- Al2YLaO6 (Imm2): r2SCAN formation energy from the elements -3.60 eV per atom
- V2Ti4Ba3O15 (C2): PBE+U formation energy from the elements -3.28 eV per atom
- NaBeSb (P63/mmc), -1.6% biaxial strain in the (0001) plane: r2SCAN atomic volume 22.5 Å3/atom; vs measured: unstrained NaBeSb (P63/mmc): volume 23.10 Å³/atom (diffraction)
- TiSi2O6 (C222): PBE atomic volume 16.0 Å3/atom